compound, symmetry, case, functional, remark, result, expt.
simple cubic Bi, Pm-3m, -, PBE+D4, -, DOS near EF (about ±0.2 eV) 0.524 states/eV per atom; ⟨vF⟩ 17.65 10⁵ m/s, -
Bi2 O3, P-3m1, -, GGA-PBE, -, average electron effective mass 0.27 mₑ, -
Al2GaBAs4, P-42m, +1.2% biaxial strain in the (001) plane, LDA, -, average electron effective mass 0.22 mₑ, -
As1 Cl3, P212121, -3% uniaxial strain along [001], HSE06@PBE, -, calculated minimum vertical band gap 5.281 eV, -
Ge1 Sc2 Se2 Te2, Imm2, -, GGA-PBEsol, doubtful: the result may have an error that comes from the set-up or the analysis, first-shell ⟨d⟩ at the Sc site 2.782 Å, -
Ba2 O6 Ti1 Zr1, P4/mmm, -0.8% uniaxial strain along [001], GGA-PBE, -, lattice constant a 5.834 Å; lattice constant c 4.121 Å; D_calc 6.035 g/cm^3; avg. NN distance rNN 2.201 Å; smallest first-neighbour distance of barium 2.916 Å; maximum distance from Ba to its first-shell neighbors 2.917 Å, -
Ge1 Si5, Imm2, +3% uniaxial strain along [001], Tersoff (force field), -, V/N 20.6 Å^3/atom, -
β-quartz SiO2, -, -2% biaxial strain in the (0001) plane, PBE+D3(BJ), -, calculated band gap 6.85 eV, "unstrained SiO2 (amorphous, fused silica): band gap = 9.0 eV (298 K)"
Bi2 Mn1 Y1, I4/mmm, -, MACE-MPA-0 (machine-learned potential), without LO-TO splitting, ω_max(Γ) 173 1/cm, -
Ga1 In1 O3, R-3, +1.2% biaxial strain in the (0001) plane, GGA-PBEsol, -, V/N 11.3 Å^3/atom, unstrained Ga1 In1 O3 (P63/mmc): volume = 11.42 Å³/atom (diffraction)
MoSnSe4, P-6m2, -, LDA, -, calculated band gap 0.00 eV, -
SnSe2, -, "sheet, -1.5% biaxial strain in its plane", HSE, -, E_vac − E_CBM 4.93 eV, -
defect chalcopyrite ZnIn2Se4, -, +1% biaxial strain in the (001) plane, GGA-PBEsol, -, softest optical mode frequency at q = 0 (negative if unstable) 65.30 1/cm, -
cuprite (Cu2O), -, -, GGA-PBEsol, doubtful, polycrystalline shear wave velocity 0.947 km/s; θD from the mean sound velocity 138.4 K, "Debye temperature = 188 K (cuprite, 298 K)"
MgCdGe2P4, I-4, "+2.4% biaxial strain in the (001) plane, other dimensions held", revTPSS, -, orientationally averaged effective hole mass (harmonic average) 0.235 mₑ, -
Mg1 Pb1 S6 Zr2, Pmm2, -, r²SCAN, -, orientationally averaged effective hole mass (harmonic average) 0.991 mₑ, -